Computed values

compound & space group & theory & result & measured \\
\hline
tetragonal PbTiO$_3$ & - & DFT (PBEsol) & cell length a 3.858 angstrom; lattice parameter c 4.273 angstrom & a = 3.897 Å (tetragonal perovskite, ceramic, X-ray diffraction) \\
Y5Si3 & P63/mcm & revPBE & cell length a 8.495 angstrom; lattice parameter c 6.428 angstrom & a = 8.403, c = 6.303 Å \\
hcp Y & P63/mmc & r2SCAN+D4 & cell length a 3.631 angstrom; lattice parameter c 5.861 angstrom & a = 3.648 Å (α, powder, minor phase in V-Ti-Cr-Fe alloy, XRD Rietveld refinement) \\
TeCl$_4$ & C2/c & rev-vdW-DF2 & cell length a 16.826 angstrom; lattice constant b 10.482 angstrom; lattice parameter c 15.020 angstrom; β 116.75 deg & - \\